Computed values

GaVO4 (gallium orthovanadate) [P2/c]
functional: r2SCAN+U
volume: 9.6 Å³ per atom

ordered CuCd0.5Zn0.5Te2 [Pmn21]
functional: r2SCAN meta-GGA
volume: 28.1 Å³ per atom

CsTl3Br4 [Pm-3m]
functional: r2SCAN+rVV10
volume: 38.7 Å³ per atom

InTaO3 [R3m]
functional: r2SCAN meta-GGA
volume: 14.8 Å³ per atom

Nb5Cu2Si [I4/mcm]
functional: r2SCAN meta-GGA
volume: 15.9 Å³ per atom

Hf2Ir5Be2Al [P4/mbm]
functional: r2SCAN meta-GGA
volume: 13.8 Å³ per atom

K2GeH2 [P-1]
functional: r2SCAN meta-GGA
volume: 29.9 Å³ per atom

MoTc6N [R-3]
functional: r2SCAN meta-GGA
volume: 13.3 Å³ per atom

In2Ga3O7 [P63/mmc]
functional: r2SCAN meta-GGA
volume: 12.0 Å³ per atom

W2MoO7F2 [C2]
functional: r2SCAN meta-GGA
volume: 14.1 Å³ per atom

SrMg2Al2N4 [P4/m]
functional: HSE06 hybrid DFT
volume: 12.2 Å³ per atom

Zn3TeO6 [Ia-3]
functional: r2SCAN meta-GGA
volume: 11.1 Å³ per atom
experiment: Zn3TeO6 (C2/c): volume 11.32 Å³/atom (293 K, diffraction)

BaAg2SnTe4 [I-42m]
functional: r2SCAN+rVV10
volume: 33.4 Å³ per atom

HfTa11C6 [P31m]
functional: r2SCAN meta-GGA
volume: 14.0 Å³ per atom

WO3 [I41md]
functional: r2SCAN+U
volume: 17.1 Å³ per atom
experiment: WO3 (P21/c): volume 13.24 Å³/atom (diffraction)

AcMg2Bi2 [P-3m1]
functional: r2SCAN+rVV10
volume: 32.0 Å³ per atom